Computed values

Compound; Symmetry; System; Method; Remark; Result; experiment
tetragonal CrRh8; No. 139; -; r2SCAN+rVV10; -; density of states within about 0.2 eV of the Fermi level 0.950 states/eV per atom; -
Sn2SiGe3Se12; P1; -; HSE; -; calculated band gap 2.17 eV; -
Ti6MoCo5; Cmmm; -; HSE; -; density of states within about 0.4 eV of the Fermi level 0.692 states/eV per atom; -
orthorhombic Y6AsPSb4; No. 65; -; MS2; -; density of states within about 0.4 eV of the Fermi level 0.122 states/eV per atom; -
orthorhombic Co2Pd6Ni; No. 69; (100) face, thickness t = 3.8 Å; r²SCAN; -; "density of states within about 0.2 eV of the Fermi level 0.907 states/eV per atom; spin polarisation near the Fermi level -60.16 %; largest spin moment on one atom 2.326 μB"; -
C15 NbCr2; No. 227; Ir(Nb) center, 1-in-8 replacement; HSE; -; density of states within about 0.4 eV of the Fermi level 0.610 states/eV per atom; -
fcc nickel; -; -; WC; -; "density of states within about 0.4 eV of the Fermi level 1.483 states/eV per atom; spin polarisation near the Fermi level -68.87 %; largest spin moment on one atom 0.656 μB"; ordered moment = 0.6 μB (for Ni, reduced to saturation at 0 K)
Fe2NiTe2; -; Ga(Fe) center in a sheet, 1-in-8 replacement; GGA-PBEsol; doubtful; work function 4.08 eV; -